[r2SCAN] Ba₂Zn₂Sb₂O (space group P6₃/mmc) (remark: without LO-TO splitting): highest optical phonon frequency at Γ = 508 cm^-1
[r2SCAN] Ba₂CaNbO₆ (space group C2/m), uniaxial strain ∥ [100]: -1.5%: D(E) averaged from about 0.2 eV below to about 0.2 eV above E_F = 0.931 states/eV per atom, energy relative to the unstrained structure = 1.620 meV per atom, stress along the uniaxial loading direction (positive for tension) = -2.208 GPa
[GFN1-xTB (tight binding)] SC16 AlAs, at the lattice parameters of GaAs (remark: without LO-TO splitting): highest optical phonon frequency at Γ = 311 cm^-1 [observed: unstrained AlAs (zinc blende, F-43m): highest zone-centre phonon 363 cm⁻¹ (Raman)]
[r2SCAN-L] Hf₂CoPdGe₂ (space group P3m1): cell volume per atom = 16.5 Å^3/atom
[optB88-vdW] Co₃CuAl₂ (space group P4mm), +1.5% (001) biaxial strain: cell volume per atom = 11.8 Å^3/atom
[HSEsol] MgZn₂S₂Se (space group P3m1), at the lattice parameters of CdZn₂S₂Se: calculated lowest direct bandgap = 2.525 eV
[evGW0@r2SCAN] ZnAlSiN3 (space group P21): calculated lowest direct bandgap = 5.817 eV
[HSE06] Cu₂HgSiS₄ (space group Pc), +4.5% [001]/[010] shear strain: calculated E_gap = 1.94 eV
[HSE06] Mg₂As₂O₇ (space group C2/m), at a pressure of 15 GPa: lattice parameter a = 6.265 Å, lattice parameter b = 8.179 Å, unit cell dimension c = 4.659 Å, ρ = 4.410 g/cc, ⟨d_NN⟩ = 1.712 Å, mean bond length between the Mg site and its 6 nearest neighbours = 2.029 Å [observed: Mg2As2O7 (C2/m): a = 6.567, b = 8.524, c = 4.739 Å (X-ray diffraction, on the paper's own axes); Mg2As2O7 (thortveitite type, C2/m) at ambient pressure: density 3.982 g/cm³ (directly measured density)]
[r2SCAN] Ca₂Au₂PBi (space group P3m1), at a pressure of 4 GPa: cell volume per atom = 22.1 Å^3/atom
[r2SCAN] RbLi2ScAs2 (space group P-3m1): ΔE_f = -0.98 eV atom⁻¹
[vdW-DF2] TaMo2S5Se (space group P3m1): D(E) averaged from about 0.2 eV below to about 0.2 eV above E_F = 0.326 states/eV per atom
[r2SCAN+D3(BJ)-ATM] Cs3Li3Bi2 (space group R-3m): ΔE_f = -0.57 eV atom⁻¹
[PET-MAD-S 1.6 (machine-learned potential)] BaSrPt (space group I4mm) (remark: without LO-TO splitting): highest optical phonon frequency at Γ = 135 cm^-1
[HSE06] Ca₃Al₂O₆ (space group I4/mmm): cell volume per atom = 11.5 Å^3/atom [observed: Ca3Al2O6 (Pm-3m): volume 13.43 Å³/atom (diffraction)]
[r2SCAN-L] Ti₃Pt₄ (space group I4/mmm): ΔE_f = -0.83 eV atom⁻¹
[PBEsol] MgCrTeO₆ (space group P312): calculated E_gap = 0.00 eV
[r2SCAN] Ti₂In₂N (space group R3̄m): D(E) averaged from about 0.2 eV below to about 0.2 eV above E_F = 0.537 states/eV per atom
[r2SCAN] SrAg₂Au (space group R3m): ρ_ab (phonon-limited, 300 K) = 11.08 uOhm cm, phonon-induced electrical resistivity in the c direction at 300 K = 35.50 uOhm cm, λ_ep = 0.332, electron mean free path at 300 K = 12.87 nm
[optB86b-vdW] Ti2SbS (space group R3m): D(E) averaged from about 0.2 eV below to about 0.2 eV above E_F = 0.695 states/eV per atom, mean Fermi velocity ⟨v_F⟩ = 3.643 10⁵ m/s
[HISS] Pb₃Sn₂S₄Se (space group R3m), +1.6% (0001) biaxial strain: calculated E_gap = 0.35 eV
[r2SCAN+D3(BJ)-ATM] AuAg₃ (space group I4/mmm): cell volume per atom = 17.1 Å^3/atom
[HSE06] La₂CuNiSb₂ (space group P6̄m2) (remark: doubtful: it includes the strain energy of another functional's geometry): ΔE_f = -1.00 eV atom⁻¹
[optPBE-vdW] Zr₂TiS₃H₃Br₃ (space group Cm): ΔE_f = -1.28 eV atom⁻¹
[r2SCAN] ordered BaSi₀.₂₅Ge₀.₇₅O₃ (space group P1): cell volume per atom = 16.8 Å^3/atom
[PET-MAD-S 1.6 (machine-learned potential)] Na3PSe4 (space group Pmn21): ΔE_f = -0.84 eV atom⁻¹
[WC] Ni2PtAg3Bi6 (space group R-3): D(E) averaged from about 0.4 eV below to about 0.4 eV above E_F = 0.408 states/eV per atom
[PBEsol] LuCuGe (space group P6₃mc) (remark: without LO-TO splitting): highest optical phonon frequency at Γ = 231 cm^-1
[PBEsol] MoRh₂Al (space group P4/mmm): bulk modulus B_0 = 253 GPa
[LDA] MgAg4Sn (space group F-43m): ΔE_f = -0.07 eV atom⁻¹
[PBEsol] Sr₄As (space group Pm3̄m), at the lattice parameters of Ba₄As (remark: doubtful): λ_ep = 0.420, electron mean free path at 300 K = 2.823 nm
[optB88-vdW] ZrWS4 (space group P2/m): cell volume per atom = 19.9 Å^3/atom